First-principles data

Q: What does LDA give for the (001) surface of BaSnGe2 (space group Cmcm) (10.4 Å film)?
A: The density of states at the Fermi level is 0.189 states/eV per atom.

Task: estimate the PBE result for the (001) orthorhombic ZnBi surface (space group Pbca) (4.2-Å-thick slab).
Answer: ⟨d_NN⟩ 2.650 angstrom, separation of the film's two opposite outermost atomic planes 2.368 angstrom and smallest interatomic separation 2.608 angstrom

Task: estimate the MACE-MPA-0 (machine-learned potential) result for a neutral Pd vacancy in orthorhombic PtPdGeSi (space group Pmc2_1) (pure-element reservoirs, 32-atom supercell).
Answer: E_form 1.6 eV

Task: estimate the r2SCAN result for neutral antisite Se on the Pb sublattice in cubic Sn3PbSe4 (space group Pm-3m) (32-atom simulation cell).
Answer: calculated energy gap between occupied and unoccupied states 0.000 eV

Q: What does r2SCAN give for the (11-20) surface of WSiC2 (space group P3m1) (4.6 Å film)?
A: The work function Φ is 4.4 eV.

Task: estimate the r2SCAN result for Ge substituting for Ga in CuPt-ordered GaAlAs2 (space group R3m) (1 in 7).
Answer: a-axis length 4.021 angstrom, c 19.77 angstrom, average distance from the dopant site to its 4 nearest neighbors 2.505 angstrom and relative change in mean atomic volume 1.090 %

Q: What does PBEsol give for the (010) monoclinic HfTi2N3 surface (space group C2/c) (9.2-Å-thick slab)?
A: The work function Φ is 3.0 eV.

Q: What does PBE give for the (001) α-molybdenum digermanide surface (8.5-Å-thick slab)?
A: The average DOS within approximately ±0.2 eV of the Fermi level is 0.528 states/eV per atom.

Q: What does r2SCAN give for a neutral C vacancy in rock-salt HfC (space group Fm-3m) (32-atom cell)?
A: The average DOS within approximately ±0.4 eV of the Fermi level is 0.163 states/eV per atom.

Task: estimate the LDA result for Au substituting for Ni in Ni (space group Fm-3m) (1 in 27).
Answer: a-axis length 3.455 angstrom, average distance from the dopant site to its 12 nearest neighbors 2.497 angstrom and relative change in mean atomic volume 2.642 %

Q: What does r2SCAN give for the (11-20) trigonal Ge5C surface (space group P3m1) (3.8-Å-thick slab)?
A: The surface energy γ is 0.6 J/m^2.

Task: estimate the PBEsol result for a neutral N vacancy (site 2 of 2) in delta3-molybdenum mononitride (32-atom simulation cell).
Answer: average DOS within approximately ±0.4 eV of the Fermi level 0.445 states/eV per atom

Task: estimate the revTPSS result for a (010)-oriented surface of monoclinic YTaO4 (yttrium orthotantalate) (space group P2_1/c) (7.4-Å-thick slab).
Answer: valence band maximum below the vacuum level 7.4 eV

Q: What does r2SCAN give for trigonal TiSiCSn (space group P3m1) (remark: doubtful)?
A: The enthalpy of formation is 0.6 eV per atom.

Q: What does PBEsol give for N incorporated on the C sublattice in cubic Ge7C (space group P-43m) (1 out of 4)?
A: The ΔE_sub is -0.4 eV.

Task: estimate the HSE06 result for a sheet of Bi3Sb3Se4Te5.
Answer: calculated energy gap 1.1 eV

Q: What does RPBE give for the (001) anticotunnite disodium sulfide surface (12.5-Å-thick slab)?
A: The valence band maximum below the vacuum level is 3.8 eV.

Q: What does PBEsol give for a (101) film of NiFe (about 8 Å thick)?
A: The calculated energy gap is 0.0 eV.

Q: What does PBE+D3 give for the (010) monoclinic In3Al2GaN6 surface (space group Cm) (5.0-Å-thick slab) (remark: doubtful: it includes the strain energy of another functional's geometry)?
A: The surface energy γ is 1.8 J/m^2.

Q: What does EAM (force field) give for the (0001) surface of Fe3Ni2 (space group R-3m) (4.1 Å film)?
A: The surface energy γ is 2.0 J/m^2.

Task: estimate the MACE-MPA-0 (machine-learned potential) result for orthorhombic ScBiO2Se (space group Cmcm).
Answer: average volume per atom 17 Å3/atom

Q: What does PET-MAD-S 1.6 (machine-learned potential) give for the (001) cubic ruthenium ditelluride surface (12.8-Å-thick slab)?
A: The surface energy γ is 0.9 J/m^2.

Task: estimate the PBE result for a (0001) film of Ti3In (about 7 Å thick, with Ga for the outermost In).
Answer: average DOS within approximately ±0.2 eV of the Fermi level 1.424 states/eV per atom, DOS spin polarization near E_F 26.69 % and largest on-site spin moment 0.772 μB

Task: estimate the PBE result for a (100)-oriented surface of tetragonal LaCuOSe (lanthanum copper oxyselenide) (space group P4/nmm) (6.1-Å-thick slab).
Answer: EA 2.3 eV

Task: estimate the PBEsol result for the (11-20) trigonal HgSnN2 surface (space group P3m1) (3.5-Å-thick slab) (remark: doubtful).
Answer: average DOS within approximately ±0.2 eV of the Fermi level 0.160 states/eV per atom

Task: estimate the revTPSS result for tetragonal MgCdO2 (space group P4/mmm).
Answer: calculated energy gap 0.3 eV

Task: estimate the vdW-DF-cx result for a sheet of orthorhombic GeS (space group Pnma) (1 layer).
Answer: valence band maximum below the vacuum level 5.0 eV
When GeS (orthorhombic (GeS-type, Pnma)) is measured, the ionisation energy is 5.7 eV (photoemission).

Task: estimate the r2SCAN result for a (001)-oriented surface of orthorhombic Sr2CuO3 (distrontium copper trioxide) (space group Immm) (19.0-Å-thick slab).
Answer: work function Φ 2.0 eV

Q: What does LDA give for a nanosheet of monoclinic Pt2SSe3 (space group Cm) (N = 2 layers) (remark: doubtful)?
A: The valence band maximum below the vacuum level is 5.6 eV.

Task: estimate the r2SCAN+rVV10 result for a neutral Zr vacancy in trigonal HfZrS3Te (space group P3m1) (pure-element reservoirs, 24-atom supercell) (remark: doubtful: it includes the strain energy of another functional's geometry).
Answer: E_form 5.1 eV

Task: estimate the PBE result for Mg2CdZn3O6 (space group C2).
Answer: isotropic aggregate V_P 5.857 km s⁻¹, transverse acoustic velocity v_T in polycrystalline form 2.782 km s⁻¹ and Debye temperature (elastic) 397.1 K

Q: What does LDA give for a neutral N vacancy in wurtzite AlN (space group P63mc) (36-atom cell, N-rich) (remark: doubtful: it includes the strain energy of another functional's geometry)?
A: The E_form is 6.8 eV.